Calculated properties

Pb$_3$Sn$_2$Se$_3$Te$_2$ (R-3m) by PET-OMat-S (machine-learned potential) -> atomic volume 31 Å³ per atom
TiNBr (R-3m), -0.75% biaxial strain in the (0001) plane by PET-OMat-S+D3(BJ) (machine-learned potential) -> E(ε) − E(0) 1.228 meV per atom, avg. in-plane stress (+ = tension) -1.684 GPa
CF$_2$OS (P2$_1$/c) by rVV10 -> atomic volume 15 Å³ per atom
Y2SiO5 (Pnma) by hybrid DFT (HSE06) -> calculated E$_g$ (direct) 6.196 eV; vs lab value: Y2SiO5 (C2/c): optical gap = 6.69 eV (8 K)
Pb5Si4C3 (Pm) by hybrid DFT (HSE06) -> density of states N(E) averaged over approximately E$_F$ ± 0.4 eV 0.200 states/eV per atom
Cu$_3$PO$_4$ (P-43m) by DFT (PBEsol) -> minimum optical phonon frequency ω$_{min}$ at the Γ point (imaginary modes negative) -122.5 1/cm, reflectivity at 589 nm 15.28 %, refractive index at 589 nm 2.145, optical constant k at λ = 589 nm 0.487, refractive index at 193 nm 1.781, optical constant k at λ = 193 nm 0.736
ScSbS (P4/nmm), +4.5% uniaxial strain along [001] by HSE12 -> calculated band gap 0.0 eV
ordered Sc$_{0.6}$In$_{0.2}$Al$_{0.2}$N (R3m), -0.75% biaxial strain in the (10-10) plane by DFT (r2SCAN) (remark: doubtful) -> electron effective mass 0.49 m0
IrRhCoCu (P3m1), spins tetrahedral by DFT (PBEsol) -> density of states N(E) averaged over approximately E$_F$ ± 0.4 eV 1.442 states/eV per atom, maximum atom-resolved spin moment 1.450 Bohr magnetons
C$_5$FeO$_5$ (C2/c) by r²SCAN+D3(BJ) -> atomic volume 15 Å³ per atom; vs lab value: volume = 16.01 Å³/atom (diffraction)
ZrPbO$_3$ (R-3) by DFT (PBEsol) -> B$_0$ 42 GPa; vs lab value: ZrPbO3 (Pbam): bulk modulus = 102 GPa
ordered CdHf$_{0.5}$Zr$_{0.5}$N$_2$ (Imma), Imma order with 46% unlike pairs by PET-OMAD-S (machine-learned potential) -> atomic volume 12 Å³ per atom
NiPd$_4$Mn (P-1) by MACE-MPA-0 (machine-learned potential) -> atomic volume 15 Å³ per atom
MoV$_2$Se$_4$Te$_2$ (P3m1), on the lattice of Ta2MoSe4Te2 by hybrid DFT (HSE06) -> density of states N(E) averaged over approximately E$_F$ ± 0.2 eV 0.199 states/eV per atom, electron spin polarization in an energy window around E$_F$ 60.06 %, maximum atom-resolved spin moment 1.371 Bohr magnetons
Mn$_3$TaZr$_2$ (P4/mmm) by DFT (r2SCAN) -> density of states N(E) averaged over approximately E$_F$ ± 0.2 eV 1.153 states/eV per atom, maximum atom-resolved spin moment 2.975 Bohr magnetons
TaSrAsO$_6$ (P312) by HSE06+BSE -> E$_b$^exc of the direct-exciton ground state 0.877 eV, n$_{BSE}$(589 nm) 2.001
Zr2Nb4Mo2Si3Ge (C2) by N12 -> atomic volume 17 Å³ per atom
HgSnPbTe$_3$ (Imm2) by hybrid DFT (HSE06) -> density of states N(E) averaged over approximately E$_F$ ± 0.2 eV 0.263 states/eV per atom
TaSTe (F-43m) by DFT (r2SCAN) -> atomic volume 25 Å³ per atom
ZrSeTe (I2$_1$2$_1$2$_1$) by DFT (PBEsol) -> atomic volume 34 Å³ per atom
Cu$_7$Co (P-6m2), on the lattice of Cu7Ag by BLYP -> density of states N(E) averaged over approximately E$_F$ ± 0.2 eV 0.724 states/eV per atom, electron spin polarization in an energy window around E$_F$ -55.61 %, maximum atom-resolved spin moment 1.294 Bohr magnetons
NiFe$_3$Mn$_4$ (I4/mmm) by MEAM (force field) -> Voigt–Reuss–Hill shear modulus 63.61 GPa, polycrystalline Young's modulus (Hill) 167.8 GPa, elastic stiffness c11 271.2 GPa, elastic stiffness c12 57.58 GPa, elastic stiffness c13 134.5 GPa, elastic stiffness c33 195.3 GPa
Al$_3$Cu$_2$ (P-3m1), -1.6% biaxial strain in the (10-10) plane by PBEsol+D3 -> density of states N(E) averaged over approximately E$_F$ ± 0.2 eV 0.248 states/eV per atom
V$_2$O$_5$ (Pbam), +4.5% shear strain between [010] and [001] by DFT (r2SCAN) -> electron effective mass 1.04 m0